cubic AsO2 (arsenic dioxide) [Im-3m, No. 229]
functional: DFT (LDA)
volume: 11.1 Å³ per atom
observed: AsO2 (Pnma): volume = 13.63 Å³/atom (diffraction)